Simulation summary

When Sr2GaTaO6 (I4/m) is measured, the volume is 12.27 Å³/atom (298 K, diffraction). Within PET-OMAD-S (machine-learned potential), Sr2GaTaO6 (space group C2/m) is found to have a volume per atom of 12.2 Å3/atom.